Simulation summary

Formula & Symmetry & System & Functional & Remark & Result & lab value \\
\hline
tungsten mononitride & Pnma & - & CHGNet 0.3.0 (machine-learned potential) & - & volume 10.4 Å³/atom & WN (P-6m2): volume = 10.23 Å³/atom (diffraction) \\
Ba4PtAg & C2/m & - & GGA-PBEsol & - & volume 45.6 Å³/atom & - \\
Fe2Co3Pt & P-3m1 & - & r²SCAN+rVV10 & - & density of states within about 0.2 eV of the Fermi level 0.750 states/eV per atom; spin polarisation near the Fermi level -66.42 %; largest spin moment on one atom 2.906 μB & - \\
VCu5 & Cmmm & - & r²SCAN & - & density of states within about 0.2 eV of the Fermi level 0.516 states/eV per atom; spin polarisation near the Fermi level 17.19 %; largest spin moment on one atom 2.083 μB & - \\
AsCl3 & R-3 & at 8 GPa & r²SCAN+D3(BJ) & without LO-TO splitting & highest zone-center phonon frequency 383 cm-1 & - \\
Mg3Pd4Hg2 & P-3m1 & - & vdW-DF-cx & - & density of states within about 0.2 eV of the Fermi level 0.355 states/eV per atom & - \\
lanthanum orthoantimonate & I4_1/a & - & SOGGA11-X & - & calculated smallest direct gap 6.816 eV & - \\
Ti3Co3Ge2Si & P-62m & -3% uniaxial strain along [11-20] & GGA-PBEsol & - & lattice constant a 6.060 Å; lattice constant c 3.705 Å; density 7.089 g/cm³; mean distance to the nearest neighbour 2.407 Å; shortest distance from Co to its first shell of neighbours 2.326 Å; longest distance from Co to its first shell of neighbours 2.931 Å & - \\
LaZr2Al & Cmcm & - & MACE-MPA-0 (machine-learned potential) & - & lowest optical phonon at the zone centre (negative if imaginary) 51.70 cm⁻¹ & - \\
SnGeSi4N8 & I-4 & - & GGA-PBEsol & - & bulk modulus 222 GPa & - \\
BaAg2Pd & Cmcm & (100) in-plane biaxial strain of -1.6% & PET-MAD-S 1.6 (machine-learned potential) & - & energy relative to the unstrained cell 2.017 meV/atom; mean in-plane stress, positive in tension -0.814 GPa & - \\
CaFeSb2O6 & R3 & keeping the CaFeBi2O6 lattice & CAM-B3LYP & - & net magnetic moment 0.40 μB/atom & - \\
Hf4ZrFe5 & P4/mmm & - & MACE-MPA-0 (machine-learned potential) & - & volume 15.5 Å³/atom & - \\
zirconium orthogermanate & Cm & - & PBEsol+U & - & mean electron effective mass 0.60 m_e & - \\
ErTiSi & P4/nmm & - & MACE-MPA-0 (machine-learned potential) & - & volume 19.8 Å³/atom & - \\
MgNi2Al & P6_3/mmc & - & vdW-DF-cx & without LO-TO splitting & highest zone-center phonon frequency 358 cm-1 & - \\
Nb5CrN6 & C2/m & - & GGA-PBEsol & not the ground state & formation energy -1.05 eV/atom & - \\
Nb2Re2S7Te & Pm & +1% uniaxial deformation along [010] & rVV10 & - & volume 20.0 Å³/atom & - \\
merenskyite (palladium ditelluride) & - & (10-10) in-plane biaxial strain of -3% & GGA-PBEsol & doubtful & energy relative to the unstrained cell 12.73 meV/atom & - \\
LiAgBi2Se4 & P2/m & - & PET-OMat-S (machine-learned potential) & without LO-TO splitting & highest zone-center phonon frequency 189 cm-1 & - \\
Y2Pt4MgGa & P-3m1 & - & PET-OMat-S (machine-learned potential) & - & volume 19.4 Å³/atom & - \\
CuIn2SbSe2 & I-4m2 & keeping the CuIn2AsSe2 lattice & GGA-PBEsol & - & elastic constant C44 20.60 GPa; Poisson's ratio (Hill average) 0.395; longitudinal speed of sound in a polycrystal 3.986 km/s; transverse speed of sound in a polycrystal 1.661 km/s; elastic Debye temperature 190.2 K & - \\
Y3PtAg2 & P4/mmm & - & AM05 & doubtful: it includes the strain energy of another functional's geometry & formation energy -0.60 eV/atom & - \\
Ni5Cu & P-6m2 & (0001) in-plane biaxial strain of +1.5% & DFT-LDA & - & volume 10.4 Å³/atom & - \\